NaIn₂GaI₄ (sodium indium gallium iodide) (#10) / PET-MAD-S 1.6 (machine-learned potential) / shear modulus (Hill average) 6.59 GPa / Young's modulus (Hill average) 17.42 GPa / Poisson's ratio (Hill average) 0.322 / longitudinal speed of sound in a polycrystal 2.357 km/s / transverse speed of sound in a polycrystal 1.207 km/s / elastic Debye temperature 119.6 K
Au₂GeSe₃ (#44) / rev-vdW-DF2 / density of states within about 0.2 eV of the Fermi level 0.351 states/eV per atom
ordered CaAs₀.₂₅P₂.₇₅ (#1), biaxially strained by -1% in the (100) plane / PBEsol / lowest optical phonon at the zone centre (negative if imaginary) 58.33 cm⁻¹
MoGaB₄ (molybdenum gallium boride) (#191) / RPA@r2SCAN / energy of formation 0.04 eV per atom
ordered Ga₂.₅Al₀.₅NSb₂ (#156) / LAK / density of states within about 0.4 eV of the Fermi level 0.121 states/eV per atom
ordered SnSe₀.₅Te₀.₅ (#59) / r2SCAN / energy of formation -0.32 eV per atom
Sc-Ti-Pt-Al compound ScTiPt₄Al₂ (#123), at the lattice parameters of ScTiNi₄Al₂ / r2SCAN / mean distance to the nearest neighbour 2.554 Å / mean distance from the Pt site to its 14 nearest neighbours 2.738 Å
Na₂HgGeSSe₃ (#8) / r2SCAN / energy of formation -0.72 eV per atom
CuAl2-type iron digermanide, biaxially strained by +0.8% in the (110) plane / PBEsol / volume 13.9 Å³ per atom
YGaAl2N4 (Pmm2), +1.2% uniaxial strain along [010] / DD-r2SCANH / theoretical band gap 3.61 eV
ordered In₀.₅Al₀.₅As₀.₅Sb₀.₅ (#25) / HSE06 / lowest optical phonon at the zone centre (negative if imaginary) 38.89 cm⁻¹
wurtzite GaP (P63mc), -0.8% uniaxial strain along [11-20] / GFN1-xTB (tight binding) / volume 22.4 Å³ per atom [measured: unstrained GaP (F-43m): volume 20.24 Å³/atom (diffraction)]
Pb₃ZnSTe₂Se (#6), +2.4% uniaxial deformation along [001] / HSE06 / theoretical smallest direct gap 1.296 eV / energy relative to the unstrained cell 1.399 meV/atom / uniaxial stress, positive in tension 0.580 GPa
aluminum antimonide (AlSb), (110) biaxial strain, ε_∥ = +1.5%, ε_⊥ = 0 / PBEsol (remark: doubtful) / mean electronic relative permittivity 12.39 / long-wavelength refractive index (mean over directions) 3.520 [measured: unstrained AlSb (cubic, F-43m): electronic permittivity 9.88, refractive index 3.2 (at 5000 nm)]
Rb₃TeH (#221) / r2SCAN / energy of formation -0.85 eV per atom
Nb-Rh compound NbRh (#123), shear strain of +2.4% between the [100] and [001] directions / vdW-DF-cx / lowest optical phonon at the zone centre (negative if imaginary) 152.2 cm⁻¹
VRuAgZn (F-43m) / PBEsol (remark: doubtful: the cell is unstable against strain in DFT) / elastic constant C11 160.9 GPa / elastic constant C12 195.8 GPa / elastic constant C44 46.58 GPa
Mo4C3 (Cmmm) / r2SCAN+SOC / volume 11.2 Å³ per atom
ordered LiScSe₁.₅Te₀.₅ (#5) / PBEsol (remark: doubtful) / hole mass (harmonic mean over directions) 2.565 m_e
Ba₂ZrSnO₆ (barium zirconium tin oxide) (#123) / PBEsol / volume 14.3 Å³ per atom
Y₂PdGe (yttrium palladium germanide) (#38) / PBEsol / transverse speed of sound in a polycrystal 2.387 km/s / elastic Debye temperature 283.2 K
LaCu2BiO2Se2 (P4mm) / LC-ωPBE / volume 17.3 Å³ per atom
BeCu₂BrCl₃ (#8), biaxially strained by -1.6% in the (010) plane / HSE06 / volume 21.7 Å³ per atom
Li2HfZnIn2 (I4mm) / PET-OMAD-S (machine-learned potential) / shear modulus (Hill average) 30.77 GPa / Young's modulus (Hill average) 77.29 GPa / highest zone-centre vibration of the computed cell 382.6 cm⁻¹ / energy of mixing from Li2HfZn3 and Li2HfIn3 in the P4/mmm structure -0.620 meV/atom / Poisson's ratio (Hill average) 0.256 / longitudinal speed of sound in a polycrystal 3.500 km/s
NaAgF2 (P21/m), +1% uniaxial strain along [100] / r2SCAN+D3(BJ) (remark: without LO-TO splitting) / top optical phonon 319 cm⁻¹
Ca3Fe2O5 (Immm) / r2SCAN-L / density of states within about 0.2 eV of the Fermi level 0.416 states/eV per atom / spin polarisation near the Fermi level -51.96 % / largest spin moment on one atom 2.964 μB
Ta3W (Fm-3m), on the lattice of V3W / SOGGA / density of states within about 0.2 eV of the Fermi level 0.736 states/eV per atom / mean Fermi velocity 8.254 10⁵ m/s
MoSi2-type Au2Al (I4/mmm), +1.6% uniaxial strain along [110] / LDA / density of states within about 0.2 eV of the Fermi level 0.237 states/eV per atom / mean Fermi velocity 11.57 10⁵ m/s / energy relative to the unstrained cell 1.488 meV/atom / uniaxial stress, positive in tension 1.725 GPa
ordered Na₂AgBr₀.₅Cl₂.₅ (#65) / PBEsol / static permittivity 8.7
AlPS4 (I-4), +1.5% biaxial strain in the (001) plane / r2SCAN / theoretical smallest direct gap 3.018 eV
ordered KNa₀.₅Li₀.₅ZnTe₂ (#21) / r2SCAN / mean electron mass 0.20 electron masses
Cu₂InMnSe₄ (copper indium manganese selenide) (#121) / OFR2 / density of states within about 0.2 eV of the Fermi level 0.374 states/eV per atom / spin polarisation near the Fermi level 93.10 % / largest spin moment on one atom 4.072 μB